DFT results

rhombohedral ReSSe [R3m], at the lattice parameters of HfSSe by DFT (LDA) → calculated bandgap energy 0.00 eV [expt.: unstrained ReSSe (alloy, P-1): optical gap = 1.39 eV (exciton peak in optical absorption)]
t-tellurium by HSE06+D3(BJ) → calculated bandgap energy 0.62 eV [expt.: band gap = 0.33 eV (298 K)]
triclinic NbTaY3La3Se14 [P1] by HSE06@PBE → calculated bandgap energy 1.61 eV
hexagonal lithium aluminate [P63/mmc] by DFT-r2SCAN → calculated bandgap energy 4.58 eV
trigonal ZrSi7C8 [P3m1], at the lattice parameters of GeSi7C8 by DFT-PBE → calculated bandgap energy 0.92 eV
monoclinic Mo2NbSi6 [C2/m] by DFT (LDA) → calculated bandgap energy 0.00 eV
cubic NiMnS2 [Fd-3m] by vdW-DF-cx (remark: doubtful) → calculated bandgap energy 0.00 eV
tetragonal ordered Sn0.2Si0.8C [I-4], under 12 GPa pressure by PBE+D3(BJ) → calculated bandgap energy 1.80 eV
trigonal GeSi5C6 [P3m1] by HSE06@PBE → calculated bandgap energy 2.65 eV
shandite (Pb2Ni3S2), at the lattice parameters of Rh3Pb2S2 by SCAN → calculated bandgap energy 0.00 eV
orthorhombic sodium nitrite [Imm2], [001]–[100] shear strain: +3% by GLLB-SC → calculated bandgap energy 4.56 eV [expt.: unstrained NaNO2 (Imm2): optical gap = 3.14 eV (293.15 K, optical absorption edge)]
15R-silicon carbide, [0001]–[11-20] shear strain: +1.5% by GFN1-xTB (tight binding) → calculated bandgap energy 2.25 eV [expt.: unstrained SiC (15R, R3m): band gap = 3.0 eV (indirect)]
CuO [P42/mmc] by PW91 → calculated bandgap energy 0.00 eV
orthorhombic ordered Cd0.5Zn0.5F2 [Cmmm], under uniaxial strain of -3% in the [100] direction by DFT (LDA) → calculated bandgap energy 2.86 eV
Ga2ScLi3S6, atomically thin sheet, at the lattice parameters of Li3AlGa2S6 by DFT-HSE06 → calculated bandgap energy 3.89 eV
trigonal In2Cd3 [P-3m1] by revPBE → calculated bandgap energy 0.00 eV
GeWO5 [I4mm], on the lattice of SnWO5 by PW91 → calculated bandgap energy 0.77 eV
willemite-II Si3N4 [I-43d] by GLLB-SC → calculated bandgap energy 6.83 eV [expt.: Si3N4 (amorphous): band gap = 5.0 eV (stoichiometric)]
orthorhombic Sb2WO6 [Aea2] by HSE06@PBE → calculated bandgap energy 2.22 eV [expt.: Sb2WO6 (P-1): band gap = 2.42 eV (nanostructure, UV-vis absorption edge of a suspension)]
zinc-blende boron phosphide [F-43m], +2.4% equibiaxial strain in (001) by PBE0@PBE → calculated bandgap energy 2.14 eV [expt.: unstrained BP (adamantine, F-43m): band gap = 2.0 eV (300 K)]
GeSc2Te4 [Cccm] by PBE0 → calculated bandgap energy 1.49 eV
orthorhombic AlB7Sb8 [Pmm2] by rev-vdW-DF2 (remark: doubtful: the gap is so narrow that the bands may be crossed or inverted) → calculated bandgap energy 0.06 eV
rhombohedral ordered Mg0.5Cd0.5S [R3m] by DFT-HSE06 → calculated bandgap energy 2.92 eV
cubic perovskite lead titanate by DFT-PBEsol → calculated bandgap energy 1.59 eV
trigonal AlGa2N3 [P-3m1] by DFT (LDA) → calculated bandgap energy 1.27 eV [expt.: AlGa2N3 (alloy, P63mc): band gap = 4.09 eV (film, photoluminescence peak)]
SrAl2ZrO6 [I-42m] by DFT-PBE → calculated bandgap energy 2.87 eV
orthorhombic zinc germanium nitride [Pmn21] by PW91 → calculated bandgap energy 0.00 eV [expt.: ZnGeN2 (Pna21): band gap = 3.2 eV]
tetragonal ZrTiSr2O6 [P4/mmm] by PBE+U → calculated bandgap energy 2.36 eV
trigonal Ga2InScO6 [P-3m1], -3% equibiaxial strain in (10-10) by mBJ → calculated bandgap energy 4.33 eV
Bi5SbSeTe8, atomically thin sheet by DFT-PBEsol → calculated bandgap energy 0.72 eV
monoclinic Bi2RbKF8 [P2/m] by PBE+D3 → calculated bandgap energy 4.72 eV
TaNbRu2 [P4/mmm], -3.6% biaxial strain in the (001) plane by LAK → calculated bandgap energy 0.00 eV